crystal; space group; system; theory; theoretical band gap [eV]; measured
Ta2Fe3Co intermetallic; -; (10-10)-oriented slab, roughly 12 angstroms thick, using the ordered phase's crystallographic axes; HSE06; 0.00; -
trigonal Pd3V2S8 (palladium vanadium sulfide); P-3m1; two-dimensional crystal, 3L; HSE06+D3; 2.28; -
tetragonal CaCo2Sn2 intermetallic; I4/mmm; (100) surface, 6.3 Å thin film; r²SCAN; 0.00; -
orthorhombic Ti3V2Al intermetallic; Cmmm; -; HSEsol; 0.00; -
hexagonal SrPtSb (strontium platinum antimonide); P-6m2; (11-20) surface, 11.3 Å thin film; r2SCAN+SOC; 0.00; -
MgTiCuIn; P4mm; (110) surface, 10.7 Å film; HSE06; 0.00; -
Y4Ag2InGa; R-3m; (11-20) surface, 7.7 Å film; HSE06; 0.00; -
monoclinic La6P5S; C2/m; (010) surface, 12.6 Å thin film; HSE03; 0.00; -
LaScGa2; Fm-3m; -; HISS; 0.00; -
triclinic Ga4AsPSb2; P-1; -; HSE06; 0.00; -
orthorhombic Ga2AlN3 (gallium aluminum nitride); C2221; (110) surface, 12.7 Å thin film; HSE06; 0.90; Ga2AlN3 (alloy, P63mc): band gap = 4.09 eV (film, photoluminescence peak)
tetragonal Hf2Zr3C2N3; I4/mmm; -; r²SCAN; 0.00; -